Simulation summary

TiPtSi in F$\bar{4}$3m, Au replacing Pt, on 1 of 8 sublattice sites | DFT-PBE | lattice constant a 5.911 angstrom | avg. dopant–NN distance (8 neighbors) 2.602 angstrom | volume change per atom 0.796 %
GeSi$_{9}$ in I$\bar{4}$, Sb replacing Si (site 1 of 3), on 1 of 27 sublattice sites | DFT-r2SCAN | lattice constant a 8.677 angstrom | c lattice constant 5.494 angstrom | avg. dopant–NN distance (4 neighbors) 2.575 angstrom | volume change per atom 1.651 %
SrAuSi$_{3}$ in I4mm, (001) biaxial strain ε$_{∥}$ = +0.75%, ordered-cell indexing | DFT-PBEsol | lattice constant a 4.413 angstrom | c lattice constant 9.785 angstrom [measured: unstrained SrAuSi3 (I4mm): a = 4.409, c = 9.947 Å]
Mg$_{2}$CaCl$_{6}$, sheet | DFT-r2SCAN | lattice constant a 3.764 angstrom | b-axis lattice constant 19.73 angstrom | mean nearest-neighbour (NN) spacing 2.525 angstrom | z$_{max}$ − z$_{min}$ of the atomic positions 2.855 angstrom | avg. distance from Ca to its 6 NNs 2.717 angstrom
molybdenum disulfide, sheet | DFT (LDA) | lattice constant a 3.119 angstrom | z$_{max}$ − z$_{min}$ of the atomic positions 3.107 angstrom
Sn4Ge2HfSiO16 in Fmmm | DFT-PBE | lattice constant a 6.213 angstrom | b-axis lattice constant 13.09 angstrom | c lattice constant 13.35 angstrom
manganese aluminum germanide, (100) film, film thickness ~10 Å | DFT-PBE | lattice constant a 3.891 angstrom | b-axis lattice constant 5.922 angstrom | mean nearest-neighbour (NN) spacing 2.510 angstrom | z$_{max}$ − z$_{min}$ of the atomic positions 8.138 angstrom
TiWAl$_{6}$ in C2/m, Sn replacing Al (next to 8 Al, 1 Ti and 3 W), on 1 of 18 sublattice sites | DFT-PBE | lattice constant a 9.330 angstrom | b-axis lattice constant 3.857 angstrom | c lattice constant 7.696 angstrom | avg. dopant–NN distance (12 neighbors) 2.883 angstrom | volume change per atom 2.129 %
rhombohedral aluminum carbide in R$\bar{3}$m, As replacing C (5-fold site), biaxial ε$_{∥}$ = +1.5% on (0001), doping level 1/12 | DFT-PBEsol | lattice constant a 3.389 angstrom | c lattice constant 25.61 angstrom | avg. dopant–NN distance (5 neighbors) 2.326 angstrom | volume change per atom 2.748 %
Si$_{3}$CGe$_{2}$ in I$\bar{4}$m2 | DFT (LDA) | lattice constant a 3.590 angstrom | c lattice constant 15.52 angstrom
SnSi2Ge3 in I-4m2, C substituting for Ge (next to 4 Si), 6.67% C | DFT-PBEsol | lattice constant a 3.980 angstrom | c lattice constant 17.03 angstrom | avg. dopant–NN distance (4 neighbors) 1.997 angstrom | volume change per atom -4.628 %
Sn$_{2}$STe in R$\bar{3}$m | DFT-r2SCAN | lattice constant a 4.316 angstrom | c lattice constant 20.95 angstrom
B1 niobium carbide, vanadium replacing Nb, on 1 of 16 sublattice sites | DFT-PBEsol | lattice constant a 4.432 angstrom | avg. dopant–NN distance (6 neighbors) 2.174 angstrom | volume change per atom -1.082 %
Nb$_{6}$AlSb in Pm$\bar{3}$, Pb replacing Al, doped with 25% lead | DFT-PBEsol | lattice constant a 5.214 angstrom | avg. dopant–NN distance (12 neighbors) 2.985 angstrom | volume change per atom 1.250 %
SnGeO4, (100) film, about 10 Å thick ({110} on the underlying tetragonal axes) | DFT-PBEsol | lattice constant a 3.060 angstrom | b-axis lattice constant 6.562 angstrom | mean nearest-neighbour (NN) spacing 1.913 angstrom | z$_{max}$ − z$_{min}$ of the atomic positions 9.148 angstrom
TiMoC in P3m1 | DFT-PBE | lattice constant a 3.012 angstrom | c lattice constant 4.819 angstrom | density ρ 6.832 g/cm3 | mean nearest-neighbour (NN) spacing 2.117 angstrom | min. internuclear distance 2.114 angstrom
Re$_{3}$Ni in P6$_{3}$/mmc | DFT-PBE | lattice constant a 5.407 angstrom | c lattice constant 4.368 angstrom | density ρ 18.54 g/cm3 | mean nearest-neighbour (NN) spacing 2.684 angstrom | min. internuclear distance 2.682 angstrom
W$_{2}$MoSi$_{6}$ in C222, Nb replacing Mo, on 1 of 4 sublattice sites | DFT-r2SCAN | lattice constant a 4.606 angstrom | b-axis lattice constant 7.971 angstrom | c lattice constant 6.577 angstrom | avg. dopant–NN distance (10 neighbors) 2.631 angstrom | volume change per atom 0.669 %
LiHg$_{3}$ in P6$_{3}$/mmc | DFT-r2SCAN | lattice constant a 6.458 angstrom | c lattice constant 4.783 angstrom | density ρ 11.70 g/cm3 | mean nearest-neighbour (NN) spacing 2.996 angstrom | min. internuclear distance 2.996 angstrom [measured: a = 6.24, c = 4.794 Å (hexagonal)]
MgZn$_{7}$S$_{6}$Se$_{2}$ in P3m1 | DFT-r2SCAN | lattice constant a 3.880 angstrom | c lattice constant 25.39 angstrom
C15b ZrCu$_{5}$ | DFT-PBEsol | lattice constant a 6.796 angstrom [measured: a = 6.87 Å]
TiVSnS$_{6}$ in Cm | PBE+D3(BJ) | lattice constant a 18.16 angstrom | b-axis lattice constant 3.413 angstrom | c lattice constant 5.505 angstrom | density ρ 3.989 g/cm3 | mean nearest-neighbour (NN) spacing 2.399 angstrom | lattice angle β of the conventional cell 90.41 deg
HfZrS$_{2}$Se$_{2}$ in P$\bar{3}$m1, As replacing Se, on 1 of 8 sublattice sites | r2SCAN+D3(BJ) | lattice constant a 3.684 angstrom | c lattice constant 12.10 angstrom | avg. dopant–NN distance (3 neighbors) 2.660 angstrom | volume change per atom -0.691 %
GaBNSb in R3m, Si substituting for B, 1 in 7 | rev-vdW-DF2 | lattice constant a 3.553 angstrom | c lattice constant 17.57 angstrom | average distance from the dopant atom to the nearest neighboring atom 1.769 angstrom | volume change per atom 4.060 %